According to MACE-MPA-0 (machine-learned potential), HfWS₈ in P422 has a lowest optical phonon at the zone centre (negative if imaginary) of 97.99 cm⁻¹. According to SevenNet-0 (machine-learned potential), InPd6Au in P4/mmm has a lowest optical phonon at the zone centre (negative if imaginary) of 70.60 cm⁻¹. At the DFT (PBE) level, LiSrIn3P4 in P-43m shows a lowest optical phonon at the zone centre (negative if imaginary) of 61.35 cm⁻¹. At the PBE+D4 level, 2H-gallium antimonide shows a lowest optical phonon at the zone centre (negative if imaginary) of 35.54 cm⁻¹. At the TPSS level, Pb2SSe in P4/mmm (+3% uniaxial strain along [001], other dimensions held) shows a lowest optical phonon at the zone centre (negative if imaginary) of -61.08 cm⁻¹. According to MACE-MPA-0 (machine-learned potential), Fe₂Co₂PdNi in P4/mmm has a lowest optical phonon at the zone centre (negative if imaginary) of 106.6 cm⁻¹. According to PET-OMAD-S (machine-learned potential), ZrTi₃Si₂Ge₂ in Pmm2 has a lowest optical phonon at the zone centre (negative if imaginary) of 52.26 cm⁻¹. At the SevenNet-l3i5 (machine-learned potential) level, YFe3GaBi in P-6m2 (remark: not the ground state) shows a lowest optical phonon at the zone centre (negative if imaginary) of 49.29 cm⁻¹. At the SevenNet-0 (machine-learned potential) level, TiSiN2O in Cc (-0.5% uniaxial strain along [001]) shows a lowest optical phonon at the zone centre (negative if imaginary) of 135.2 cm⁻¹. According to MACE-MPA-0 (machine-learned potential), Ti₃VCN₃ in Amm2 has a lowest optical phonon at the zone centre (negative if imaginary) of 153.4 cm⁻¹. According to DFT (PBEsol), rocksalt scandium nitride in Fm3̄m ((001) in-plane biaxial strain of -2%) has a lowest optical phonon at the zone centre (negative if imaginary) of 251.5 cm⁻¹. At the DFT-LDA level, half-Heusler HfPdSn shows a lowest optical phonon at the zone centre (negative if imaginary) of 157.4 cm⁻¹. At the SevenNet-0 (machine-learned potential) level, MoSiC₂ in P4̄m2 shows a lowest optical phonon at the zone centre (negative if imaginary) of 160.4 cm⁻¹. At the DFT (PBE) level, InGaAlP₃ in Imm2 ((001) in-plane biaxial strain of +2%) shows a lowest optical phonon at the zone centre (negative if imaginary) of 76.50 cm⁻¹. At the PET-MAD-S 1.6 (machine-learned potential) level, Hf3Mo3C2N4 in P3m1 shows a lowest optical phonon at the zone centre (negative if imaginary) of 64.49 cm⁻¹. At the RPBE level, ZrSiS (zirconium silicon sulfide) in P4/nmm ((110) in-plane biaxial strain of +1.6%) shows a lowest optical phonon at the zone centre (negative if imaginary) of 122.8 cm⁻¹. According to SevenNet-l3i5 (machine-learned potential), Ag₄TeO₅ in P1̄ has a lowest optical phonon at the zone centre (negative if imaginary) of 12.70 cm⁻¹. According to PET-OMat-S (machine-learned potential), TaHfC2 in P4/mmm has a lowest optical phonon at the zone centre (negative if imaginary) of 159.1 cm⁻¹. According to PET-MAD-S 1.6+D3(BJ) (machine-learned potential), CaMgZn4As4 in P2/m (+1.5% shear strain between [100] and [010]) has a lowest optical phonon at the zone centre (negative if imaginary) of 64.36 cm⁻¹. According to PET-MAD-S 1.6 (machine-learned potential), TaV₂NbSi₄ in Pmmm has a lowest optical phonon at the zone centre (negative if imaginary) of -147.7 cm⁻¹. According to r2SCAN meta-GGA, In₃AlGa₂P₆ in P31m has a lowest optical phonon at the zone centre (negative if imaginary) of 68.74 cm⁻¹. At the DFT-LDA level, MoSTe in R3m shows a lowest optical phonon at the zone centre (negative if imaginary) of 164.6 cm⁻¹. At the DFT (PBEsol) level, HfW in Pm3̄m ((110) in-plane biaxial strain of +0.8%) shows a lowest optical phonon at the zone centre (negative if imaginary) of 155.1 cm⁻¹. At the DFT (PBEsol) level, AlGa₃P₄ in P4̄3m (biaxially strained by +2.4% in the (001) plane, cell otherwise fixed) shows a lowest optical phonon at the zone centre (negative if imaginary) of 100.6 cm⁻¹, a mean electronic relative permittivity of 10.37 and a long-wavelength refractive index (mean over directions) of 3.220. At the MACE-MPA-0 (machine-learned potential) level, Sc₂In₂AlN₅ in R3m shows a lowest optical phonon at the zone centre (negative if imaginary) of 74.05 cm⁻¹. At the r2SCAN meta-GGA level, RbYS₂ in R3̄m ((112̄0) in-plane biaxial strain of +2%) shows a lowest optical phonon at the zone centre (negative if imaginary) of 68.63 cm⁻¹. According to Stillinger-Weber (force field), Cd₂SeTe in R3m ((0001) in-plane biaxial strain of +2%) has a lowest optical phonon at the zone centre (negative if imaginary) of 62.15 cm⁻¹. At the MACE-MPA-0 (machine-learned potential) level, rocksalt sodium fluoride ([110] axis strained uniaxially by +2%) shows a lowest optical phonon at the zone centre (negative if imaginary) of 188.7 cm⁻¹. At the DFT (PBEsol) level, MgH₂ (magnesium hydride) in P4₂/mnm (at a pressure of 16 GPa) shows a lowest optical phonon at the zone centre (negative if imaginary) of -376.1 cm⁻¹. According to DFT (PBEsol), GaAl₂N₃ in P3m1 (under +1.5% shear between [112̄0] and [11̄00]) has a lowest optical phonon at the zone centre (negative if imaginary) of 143.9 cm⁻¹, a mean electronic relative permittivity of 4.986 and a long-wavelength refractive index (mean over directions) of 2.233. As measured, GaAl2N3 (alloy, P63mc) has a refractive index of 2.176 (film, in the basal plane, prism coupling at 632.8 nm). According to PET-OMAD-S (machine-learned potential), ScAuSTe in Pmm2 has a lowest optical phonon at the zone centre (negative if imaginary) of 55.50 cm⁻¹. According to AM05, tetragonal barium titanate in P4mm (at a pressure of 8 GPa) has a lowest optical phonon at the zone centre (negative if imaginary) of -79.42 cm⁻¹.